First-principles data

1. ZnCd3Ta2Pd18 (I4mm, No. 107): r²SCAN ΔHf -0.4 eV per atom
2. YPd5Al4 (P4/mmm): GGA-PBEsol (remark: doubtful) D(E) averaged from about 0.2 eV below to about 0.2 eV above EF 0.393 states/eV per atom
3. Sn2SiSe3S (Cc, No. 9): r²SCAN (remark: doubtful) average electron effective mass 0.54 m₀
4. SiP2O7 (P63/m, No. 176), biaxial ε∥ = +2%, (0001) plane: MACE-MPA-0 (machine-learned potential) energy relative to the unstrained structure 4.616 meV atom⁻¹, avg. in-plane stress (+ = tension) 3.101 GPa
5. RuSe2 (P63/mmc): rev-vdW-DF2 D(E) averaged from about 0.2 eV below to about 0.2 eV above EF 1.004 states/eV per atom, G_Hill 17.49 GPa, VRH-averaged elastic modulus E 47.03 GPa, E − E_pyrite 323.6 meV atom⁻¹, ν_VRH 0.344
6. V4Mo3Rh (P4/mmm, No. 123): r²SCAN reflectance at 589 nm 63.23 %, refractive index at 193 nm 0.809
7. HfVSn2S8 (P3m1, No. 156), without spin polarization: HSE06+D3(BJ) theoretical energy gap 0.0 eV
8. Mn2GeBr6 (P-31m, No. 162): HSE highest spin moment of any atom 4.561 Bohr magnetons
9. MnP-type PdGe (Pnma, No. 62): optB88-vdW D(E) averaged from about 0.2 eV below to about 0.2 eV above EF 0.263 states/eV per atom, G_Hill 42.76 GPa, VRH-averaged elastic modulus E 113.6 GPa, ν_VRH 0.328, polycrystalline longitudinal sound velocity 4.391 km s⁻¹, aggregate shear-wave velocity VS 2.220 km s⁻¹
10. epsilon-Bi2O3 (Pccn, No. 56), uniaxially strained by +2% along [100]: r²SCAN median photon energy of the optical transitions 6.367 eV
11. GdMnRuPb2 (I-4m2, No. 119): PET-OMat-S (machine-learned potential) (remark: without LO-TO splitting) ω_max(Γ) 195 cm^-1
12. Mg2In3MnS8 (R-3m, No. 166): MS2 ΔHf -0.9 eV per atom
13. Ru9Al (P-6m2, No. 187), biaxial ε∥ = -1.5%, (11-20) plane: r²SCAN D(E) averaged from about 0.2 eV below to about 0.2 eV above EF 0.740 states/eV per atom, energy relative to the unstrained structure 12.54 meV atom⁻¹, avg. in-plane stress (+ = tension) -9.934 GPa
14. RuCo3GeSi3 (R3, No. 146): PET-OMat-S (machine-learned potential) G_Hill 94.30 GPa, VRH-averaged elastic modulus E 243.9 GPa, elastic tensor component C11 316.6 GPa, elastic tensor component C12 129.6 GPa, elastic tensor component C13 133.2 GPa, elastic tensor component C33 345.3 GPa
15. C7H6ClNO4S (P-1, No. 2), -1.5% axial strain along [001] at fixed cross-section: rVV10 ⟨dNN⟩ 1.248 Å, d_min(H–first shell) 1.087 Å, first-shell H bond distance (max.) 1.099 Å
16. FeSi2 (P6/mmm, No. 191): r2SCAN+rVV10 average volume per atom 13 Å3/atom [measured: FeSi2 (P4/mmm): volume 12.88 Å³/atom (diffraction)]